Calculated properties

When P substituting for S in a sheet of GeS (1 in 16) is calculated with GGA-PBEsol, the electron work function is 4.67 eV.
When a (111)-oriented film of indium (In) (about 10 Å thick) is calculated with r²SCAN, the electron work function is 3.96 eV.
We ran GGA-PBE on the (100) facet of permingeatite (Cu3SbSe4) (8.6 Å film) and found that its electron work function is 4.98 eV.
When tetragonal RuCoNiCu(100) (I-4m2) (5.3 Å film) is calculated with r²SCAN, the electron work function is 4.93 eV.
We ran r²SCAN on monoclinic HfTi2(100) (C2/m) (9.7 Å film) and found that its electron work function is 4.39 eV.
When the (11-20) surface of alpha-Ti (P63/mmc) (8.8 Å film) is calculated with GGA-PBE, the electron work function is 3.21 eV. Experiment gives Ti (P63/mmc) a work function of 4.1 eV (photoelectric).
When cubic titanium carbide(001) (12.9 Å film) is calculated with vdW-DF-C09, the electron work function is 4.56 eV. In the lab, it shows a work function of 3.8 eV ((001) face, experiment quoted from Oshima et al.).
We ran r²SCAN on orthorhombic Ta2NbSi6(001) (C222) (19.7 Å film) and found that its electron work function is 4.19 eV.
We ran r²SCAN on the (101) surface of TiV4Si3 (I4/mcm) (10.6 Å film) and found that its electron work function is 4.22 eV.
We ran GGA-PBE on a (010)-oriented film of iron ditelluride (FeTe2) (about 9 Å thick) and found that its electron work function is 4.69 eV.
We ran GGA-PBE on WC-type niobium nitride(11-20) (7.3 Å film) and found that its electron work function is 4.05 eV. Measurements on NbN (phase not stated) find a work function of 3.92 eV.
When C11b HfPd2(110) (12.1 Å film) is calculated with GGA-PBE, the electron work function is 4.20 eV.
We ran r²SCAN on cubic NbCd3(111) (Pm-3m) (4.9 Å film) and found that its electron work function is 4.15 eV.
When beta′-CuZn(110) (14.7 Å film) is calculated with GGA-PBE, the electron work function is 4.62 eV.
We ran GGA-PBE on monoclinic AgIn(100) (C2/m) (12.0 Å film) and found that its electron work function is 4.10 eV.
When a (110) film of FeN (about 9 Å thick, with Ni for the outermost Fe) is calculated with revPBE, the electron work function is 4.74 eV.